DFT results

According to MACE-MPA-0 (machine-learned potential), intermetallic Ti2PtCuIn2 (space group P-6m2) has a volume of 17.1 Å³ per atom.
At the r2SCAN+D3(BJ)-ATM level, CuBa2O2F (space group R-3m) ((0001) plane strained biaxially by -1%) shows an energy relative to the unstrained cell of 0.924 meV/atom and a mean in-plane stress, positive in tension of -0.704 GPa.
At the GGA-PBEsol level, SrCs2Se2O8 (space group R-3m) shows a mean electron mass of 0.50 electron masses.
At the r2SCAN+rVV10 level, Ca3Bi2Se6 (calcium bismuth selenide) (space group R-3m) shows a theoretical smallest direct gap of 1.252 eV.
According to r²SCAN, MgCd2S2Se (space group I-4m2) has a lattice constant a of 4.177 Å, a lattice constant c of 17.55 Å, a density of 4.255 g/cm³ and a mean distance to the nearest neighbour of 2.522 Å.
According to r2SCAN+D3(BJ), YLuPBiO8 (space group I-4m2) has a mean electron mass of 0.64 electron masses.
At the HSE06 level, CaAl2Se4 (calcium aluminum selenide) (space group Cccm) shows a volume of 25.4 Å³ per atom.
According to HSE12, LiPbP (space group P4/nmm) has a theoretical band gap of 0.66 eV.
According to r²SCAN, Ba2FeO3 (barium iron oxide) (space group Immm) (remark: doubtful) has a shear modulus (Hill average) of 38.47 GPa, a Young's modulus (Hill average) of 100.7 GPa, a Poisson's ratio (Hill average) of 0.309, a longitudinal speed of sound in a polycrystal of 4.825 km/s, a transverse speed of sound in a polycrystal of 2.535 km/s and an elastic Debye temperature of 325.1 K.
According to r²SCAN, MgAg2TiSe4 (magnesium silver titanium selenide) (space group I-4) has a lattice constant a of 6.014 Å, a lattice constant c of 11.53 Å, a density of 4.808 g/cm³, a mean distance to the nearest neighbour of 2.488 Å and a mean distance from Ag to its 4 nearest neighbours of 2.660 Å.
According to GGA-PBEsol, Al3NPAs (space group Imm2) (-0.5% uniaxial strain along [010]) has a volume of 17.0 Å³ per atom.
At the PET-OMAD-S (machine-learned potential) level, In2Ga2PAs3 (space group R3m) shows a lowest optical phonon at the zone centre (negative if imaginary) of 35.40 cm⁻¹.
At the GGA-PBEsol level, intermetallic Nb10CoRh (space group C2/m) (+3% biaxial strain in (100), no Poisson relaxation) shows a theoretical band gap of 0.00 eV.
According to HSE06, Al2Ag2Se3S (space group C2) has a mean distance from Se to its 4 nearest neighbours of 2.537 Å and a mean distance from S to its 4 nearest neighbours of 2.423 Å.
At the SevenNet-0 (machine-learned potential) level, K3RbCdAs2 (potassium rubidium cadmium arsenide) (space group R3m) shows an energy of formation of -0.42 eV per atom.
At the HSE12 level, CoPt2Ni (space group P2/m) (+1.2% biaxial strain in the (001) plane) shows a volume of 14.0 Å³ per atom.
At the WC level, RbTcF6 (rubidium technetium fluoride) (space group Fm-3m) ((110) plane strained biaxially by +2%) shows a volume of 25.6 Å³ per atom.
At the PET-OMat-S (machine-learned potential) level, Ca2YS3 (calcium yttrium sulfide) (space group P-3m1) (uniaxial strain ε = +3% along [0001]) shows a volume of 22.7 Å³ per atom.
At the B1WC level, Li2CdI4 (lithium cadmium iodide) (space group P-42m) (+2.4% biaxial strain in (001), no Poisson relaxation) shows a theoretical band gap of 3.62 eV.
At the GGA-PBEsol level, ZnGa2Se2 (zinc gallium selenide) (space group R-3m) shows a bulk modulus of 21 GPa.
According to r²SCAN, Mg3ZnSe4 (magnesium zinc selenide) (space group P-43m) has a mean lattice thermal conductivity at 300 K of 16.11 W/(m K) and a mean lattice thermal conductivity at 300 K with a single isotope of each element of 17.22 W/(m K).
At the GGA-PBEsol level, intermetallic Sc4Pd3AuAg4 (space group Imm2) shows an energy of formation of -0.60 eV per atom.
At the GGA-PBEsol level, Fe2SnGe (iron tin germanide) (space group Fm-3m) (in the unit cell of Fe2AlGe) (remark: without LO-TO splitting) shows a top optical phonon of 299 cm⁻¹.
According to r²SCAN, Zr2S3Te (space group P3m1) has a density of states within about 0.2 eV of the Fermi level of 0.208 states/eV per atom.
According to r²SCAN, Mg2ZnO3 (space group I4/mmm) has a lattice constant a of 2.989 Å, a lattice constant c of 12.66 Å, a density of 4.756 g/cm³, a mean distance to the nearest neighbour of 2.101 Å, a shortest distance from O to its first shell of neighbours of 2.098 Å and a longest distance from O to its first shell of neighbours of 2.132 Å.
According to HSE06, chalcopyrite BeGeAs2 has a theoretical band gap of 1.30 eV.
According to GGA-PBEsol, zinc-blende GaN (strained +4.5% in shear between [110] and [001]) has a theoretical band gap of 1.54 eV. When unstrained GaN (cubic, F-43m) is measured, the band gap is 3.3 eV.
According to HSE06, Cs2AlF5 (cesium aluminum fluoride) (space group P4/mmm) has an energy of formation of -3.37 eV per atom.
According to r²SCAN, rhombohedral BiBaO3 (strained +1.12% in shear between [1-100] and [0001]) (remark: doubtful: the cells may differ in a second way, such as a distortion that only some of them made, so their differences needn't come from the stated change; without LO-TO splitting) has a top optical phonon of 516 cm⁻¹. As measured, unstrained BiBaO3 (monoclinic distorted perovskite, C2/m) has a highest zone-centre phonon of 570 cm⁻¹ (Raman scattering).
According to GGA-PBEsol, Al4NAs2P (space group I-4) has an energy of formation of -0.61 eV per atom.
At the PET-OMAD-S (machine-learned potential) level, ScMoSnN (space group P-3m1) shows an elastic constant C44 of 77.33 GPa, a Poisson's ratio (Hill average) of 0.301, a longitudinal speed of sound in a polycrystal of 5.359 km/s, a transverse speed of sound in a polycrystal of 2.861 km/s and an elastic Debye temperature of 382.7 K.
At the r2SCAN+D3(BJ) level, CsK2SbO4 (space group I-4) (remark: without LO-TO splitting) shows a top optical phonon of 719 cm⁻¹.